DFT results

Task: estimate the r2SCAN result for SnSrZr$_{2}$O$_{6}$ (Cmmm).
Answer: theoretical bandgap 2.6 eV

Task: estimate the r²SCAN+D4 result for In3GaSe3S (P3m1) (-1.5% biaxial strain in the (0001) plane).
Answer: theoretical bandgap 1.2 eV

As measured, SnSSe (alloy, P-3m1) has a band gap of 1.59 eV (nanostructure, diffuse reflectance).
Task: estimate the B3PW91 result for Janus SnSSe.
Answer: theoretical bandgap 1.8 eV

Q: What does PBEsol give for RuPtNi$_{2}$Si$_{4}$ (Pm) (+3% strain applied along the [100] axis)?
A: The theoretical bandgap is 0.0 eV.

Task: estimate the PBEsol0 result for Y2Ge2O5 (P-3m1) (on the lattice of Sc2Ge2O5).
Answer: theoretical bandgap 2.4 eV

Experimentally, Si (Cmcm) has a band gap of 1.3 eV (orthorhombic o-Si24 (CAS zeolite type), quasidirect, approximate).
Task: estimate the HSE06 result for open-framework silicon (Si24).
Answer: theoretical bandgap 1.1 eV

Q: What does rev-vdW-DF2 give for K$_{2}$CuSbCl$_{6}$ (Fm$\bar{3}$m)?
A: The theoretical bandgap is 0.5 eV.

Measurements on NdOCl (P4/nmm) find a band gap of 4.57 eV (nanostructure).
Task: estimate the HSE06 result for NdOCl (neodymium oxychloride) (Cmme) (cell parameters taken from NdOBr).
Answer: theoretical bandgap 4.8 eV

In experiments on unstrained MgTi2O5 (pseudobrookite, Cmcm), the band gap is 3.4 eV.
Q: What does GFN1-xTB (tight binding) give for karrooite (MgTi2O5) (Cmcm) (+1% biaxial strain in the (001) plane)?
A: The theoretical bandgap is 1.8 eV.

Q: What does LDA give for NaSbBr$_{2}$Cl$_{2}$ (Pm)?
A: The theoretical bandgap is 1.7 eV.

When GeO2 (P3221) is measured, the band gap is 6.6 eV (hexagonal, quartz type).
Q: What does HSE06@PBE give for quartz-type germanium dioxide?
A: The theoretical bandgap is 4.9 eV.

Task: estimate the PBE result for TiWRu$_{2}$ (P4/mmm) ((001) biaxial strain, ε$_{∥}$ = -4.5%, ε$_{⊥}$ = 0).
Answer: theoretical bandgap 0.0 eV

Experiment gives GeTe (distorted rock salt, R3m) a band gap of 0.6 eV.
Q: What does PW91 give for GeTe (germanium telluride) (F$\bar{4}$3m)?
A: The theoretical bandgap is 0.0 eV.

As measured, CdTe (P63mc) has a band gap of 1.47 eV (film, UV-Vis absorption).
Q: What does PBEsol give for wurtzite CdTe (P63mc) (-1% uniaxial strain along [1-100])?
A: The theoretical bandgap is 0.7 eV.

Q: What does HSE06 give for VFeP$_{2}$S$_{6}$ (C2) ((001) biaxial strain, ε$_{∥}$ = +2%, ε$_{⊥}$ = 0)?
A: The theoretical bandgap is 2.3 eV.

Q: What does r2SCAN give for ordered Mg$_{0.5}$Zn$_{0.5}$Si$_{0.5}$Ge$_{0.5}$O$_{3}$ (R3) ((0001) plane strained biaxially by +3%)?
A: The theoretical bandgap is 3.5 eV.

Measurements on Al1.5Ga0.5O3 (alloy, R-3c) find a band gap of 7.88 eV (film, XPS energy-loss onset).
Task: estimate the r2SCAN result for ordered Al$_{1.5}$Ga$_{0.5}$O$_{3}$ (R3).
Answer: theoretical bandgap 5.3 eV

When BaZrS3 (distorted perovskite, Pnma) is measured, the band gap is 1.83 eV (powder, diffuse reflectance and transmittance).
Task: estimate the HSEsol result for BaZrS$_{3}$ (barium zirconium sulfide) (P6$_{3}$/mmc).
Answer: theoretical bandgap 0.6 eV

Experiment gives MoGe2 (phase not stated) a band gap of 0 eV (metallic, no gap).
Q: What does PW91 give for MoGe$_{2}$ (molybdenum digermanide) (Pnma)?
A: The theoretical bandgap is 0.0 eV.

Q: What does HSEsol give for Ba$_{2}$SrHf$_{3}$O$_{9}$ (Cmmm)?
A: The theoretical bandgap is 5.1 eV.

In the lab, unstrained LiTaO3 (R3c) shows a band gap of 4.5 eV (UV absorption edge).
Q: What does vdW-DF2 give for ferroelectric lithium tantalate (+2% strain applied along the [11$\bar{2}$0] axis)?
A: The theoretical bandgap is 3.6 eV.

Experiment gives unstrained BaTiO3 (Pm-3m) a band gap of 3.41 eV (thermal gap from high-temperature equilibrium conductivity (above 600 C), conductivity minimum vs PO2).
Task: estimate the GW (G₀W₀@PBE) result for BaTiO$_{3}$ (barium titanate) (Pm$\bar{3}$m) (cell parameters taken from PbTiO$_{3}$).
Answer: theoretical bandgap 3.2 eV

Experiment gives unstrained BaZr0.5Ti0.5O3 (alloy, Pm-3m) a band gap of 3.3 eV (diffuse reflectance).
Task: estimate the PBE0 result for ordered BaZr$_{0.5}$Ti$_{0.5}$O$_{3}$ (P4/mmm) ((001) plane strained biaxially by -4.5%).
Answer: theoretical bandgap 4.0 eV

Experiment gives unstrained CrTe (B8_1 (NiAs type), P63/mmc) a band gap of 0 eV (metallic, no gap).
Task: estimate the HSE06 result for NiAs-type CrTe (P63/mmc) (-1% uniaxial strain along [11-20]).
Answer: theoretical bandgap 0.0 eV

Task: estimate the PBE result for ordered Hf$_{0.5}$Zr$_{0.5}$O$_{2}$ (Pc).
Answer: theoretical bandgap 3.8 eV

When Ta (Im-3m) is measured, the band gap is 0 eV (a metal, no gap).
Task: estimate the LDA (VWN)+SOC result for Ta (Im-3m).
Answer: theoretical bandgap 0.0 eV

Task: estimate the r2SCAN result for Mn$_{2}$NiCu (R3m) (shear strain of +2.4% between the [0001] and [11$\bar{2}$0] directions).
Answer: theoretical bandgap 0.0 eV

Q: What does LDA+SOC give for VW$_{2}$ (Fmmm) ((001) plane strained biaxially by +0.8%)?
A: The theoretical bandgap is 0.0 eV.

Q: What does PBE give for L10 PdFe (P4/mmm) (without spin polarization)?
A: The theoretical bandgap is 0.0 eV.

Q: What does GLLB-SC give for ordered W$_{0.5}$Mo$_{0.5}$Se$_{1.5}$Te$_{0.5}$ (P3m1)?
A: The theoretical bandgap is 1.0 eV.

Task: estimate the PBE+D3 result for InGa4P5 (I-4m2).
Answer: theoretical bandgap 1.2 eV

Q: What does PBEsol give for ordered Mg$_{0.375}$Zn$_{0.625}$Te (Pm)?
A: The theoretical bandgap is 1.5 eV.